First-principles data

Experiment gives BaSnO3 (Pm-3m) a volume of 13.87 Å³/atom (diffraction). According to SevenNet-0 (machine-learned potential), cubic barium tin oxide has an average volume per atom of 14.7 Å3/atom. At the DFT-PBEsol level, Ag₂HgSiSe₄ (#121) (+6.75% shear strain between [110] and [001]) shows an energy relative to the unstrained structure of 7.208 meV per atom and a shear stress of 1.355 GPa. At the TM level, thallium cobalt trichloride (#194) (-1.6% biaxial strain in the (10-10) plane) shows a net magnetic moment μ of 0.58 Bohr magnetons per atom. According to DFT-r2SCAN, Ni₄CuAgAl₆ (#12) has a N(E) within ~0.4 eV of EF of 0.302 states/eV per atom, a highest Γ-point phonon frequency of the simulation cell of 383.4 cm-1 and an enthalpy of mixing ΔH_mix from the Cmmm end members Ni₂CuAl₃ and Ni₂AgAl₃ of 9.224 meV per atom.